formula; symmetry; system; measured; method; remark; result
NaSrSbCl6; P312, No. 149; at the lattice parameters of NaCaSbCl6; -; LDA; -; calculated smallest direct gap 3.303 eV
wolframite indium tantalate; -; +1% (010) biaxial strain; -; HSE06; -; "calculated smallest direct gap 5.328 eV; median optical transition energy 9.562 eV"
GaSF; Amm2, No. 38; -; -; HSE06+D3; -; calculated smallest direct gap 3.882 eV
AgPbI3; Cmcm, No. 63; -; -; HSE06@PBE; -; calculated smallest direct gap 2.742 eV
GeSc4STe6; P-3m1, No. 164; -; -; HSE06; -; calculated smallest direct gap 1.300 eV
C2H8CdI2N4S2; P2_1/c, No. 14; -; optical gap 3.83 eV (ultraviolet cut-off of the transmission spectrum); r²SCAN+rVV10; -; calculated smallest direct gap 3.746 eV
Sc2LiAgSe4; Ima2; -; -; HSE06; -; "calculated smallest direct gap 1.551 eV; hole conductivity effective mass (directional harmonic mean) 0.588 m0"
Zr2Hf2S7Se; Cm; at 4 GPa; -; r²SCAN; -; calculated smallest direct gap 0.482 eV
PbN3I; P2_1/m, No. 11; -; -; GW (G₀W₀@r²SCAN); -; "calculated smallest direct gap 3.613 eV; median optical transition energy 5.842 eV"
TiSnS2Se2; P-3m1; -; -; LDA; doubtful: the gap is so narrow that the bands may be crossed or inverted; calculated smallest direct gap 0.177 eV
lithia (Li2O); Pnma, No. 62; -3% (100) biaxial strain; -; MN15; -; calculated smallest direct gap 9.994 eV
C12H4P2Se2; P-1, No. 2; at 6 GPa; -; TASK; -; calculated smallest direct gap 0.442 eV
SnCdSeTe; P6_3mc, No. 186; -; -; HSE06; -; "calculated smallest direct gap 0.814 eV; hole conductivity effective mass (directional harmonic mean) 0.297 m0"
SnGe3Se3Te; Pm, No. 6; -; -; GW (G₀W₀@PBE); -; calculated smallest direct gap 0.985 eV
BeCd6S7; R3, No. 146; -; -; GW (G₀W₀@r²SCAN); -; calculated smallest direct gap 2.552 eV
LaSO; Cmce, No. 64; -2.4% (010) biaxial strain; -; SCAN; -; calculated smallest direct gap 2.493 eV